formula & space group & system & method & volume [Å³ per atom] & measured \\
\hline
In3Al2AsSb4 & R3m & +2% biaxial strain in the (10-10) plane & SevenNet-0 (machine-learned potential) & 33.1 & - \\
Ti$_2$HfN$_2$ & Immm & at 7.5 GPa & r²SCAN & 11.9 & - \\
ZnAgPd$_2$ & P-1 & - & PET-MAD-S 1.6 (machine-learned potential) & 15.1 & - \\
Cd$_4$BeSe$_5$ & I-4 & - & PET-OMat-S+D3(BJ) (machine-learned potential) & 25.7 & - \\
Mg2NiCu3 & R-3m & - & r²SCAN & 13.7 & - \\
TaNi6Sn & P4/mmm & -1% biaxial strain in the (110) plane & r²SCAN & 12.1 & - \\
ordered Ga$_{0.5}$Al$_{0.5}$N & R-3m & at 4.5 GPa & GGA-PBEsol & 8.7 & - \\
fcc Pd & - & -0.8% biaxial strain in the (110) plane & r²SCAN & 14.8 & unstrained Pd (Fm-3m): volume 14.71 Å³/atom (diffraction) \\